First-principles data

cubic perovskite potassium metaniobate; DFT (r2SCAN); volume: 13 Å³/atom; vs measured: KNbO3 (P4mm): volume 12.98 Å³/atom (diffraction)